DFT results

| crystal | symmetry | case | theory | remark | result | lab value |
|---|---|---|---|---|---|---|
| orthorhombic CaSiN₂ | Cmce | - | r²SCAN, harmonic | - | lowest zone-center optical phonon frequency from r2SCAN (imaginary modes shown as negative) -73 cm-1; r2SCAN maximum zone-center phonon frequency without the nonanalytic correction 1091 cm-1; lowest cell-doubling phonon frequency (r2SCAN, negative if imaginary) -102 cm-1; largest imaginary phonon frequency (r2SCAN, given as negative, 0 if none) -102 cm-1; maximum phonon energy ħω_max (r²SCAN) 1094 cm-1 | - |
| orthorhombic Ca₃Cd | Pnma | NM calculation | r2SCAN meta-GGA | - | ΔEf -0.19 eV atom⁻¹ | - |
| trigonal Y₃Zr₂N₄ | P3̄m1 | - | the RPA on formation and cohesion (on r²SCAN's orbitals) | from hcp Zr | formation energy in the random phase approximation -1.63 eV atom⁻¹ | - |
| AuBe5-type HfNi₅ | - | - | r²SCAN+DMFT at 600 K with a fixed double counting, paramagnetic | - | DMFT spectral gap in the paramagnetic state 0.0 eV; largest DMFT instantaneous local moment m_inst along the spin quantisation axis 1.01 μ_B; maximum persistent local magnetic moment along one axis in the paramagnetic state (DMFT) 0.26 μ_B | - |
| monoclinic V₂O₃ | - | - | r²SCANh | - | calculated band gap 1.40 eV | band gap 0.6 eV (at an unstated temperature) |
| Na3Mg2Ga9 | Immm | - | HSE06 hybrid DFT | - | calculated band gap 0.00 eV | - |
| monoclinic Cs₂Pd₃ | C2/m | - | r2SCAN meta-GGA | - | calculated band gap 0.00 eV | - |
| monoclinic SiTeS | C2/m | (201̄) facet | r2SCAN meta-GGA | perhaps lowered by a distortion | surface energy σ 0.04 J/m² | - |
| tetragonal TlGaSe₂ | I4/mcm | - | the RPA on a reaction (on r²SCAN's orbitals) | - | ΔE (RPA) for Se(s) loss 1.38 eV per Se atom | - |
| rhombohedral LiCa₃RuO₆ | R3̄c | (011̄2) facet | r2SCAN meta-GGA | - | surface energy σ 1.18 J/m² | - |
| monoclinic Ti₃FeAs₂ | P2₁/m | j: 0.57, double counting: fixed, bands: r2scan, kelvin: 600 | r²SCAN+DMFT at 600 K with J = 0.57 eV and a fixed double counting, paramagnetic | - | DMFT spectral gap in the paramagnetic state 0.0 eV; maximum persistent local magnetic moment along one axis in the paramagnetic state (DMFT) 1.16 μ_B; largest DMFT instantaneous local moment m_inst along the spin quantisation axis 1.942 μ_B | - |
| tetragonal AgCu₂SbS₄ | I4̄2m | - | r2SCAN meta-GGA | - | average volume per atom 20.8 Å³ per atom | - |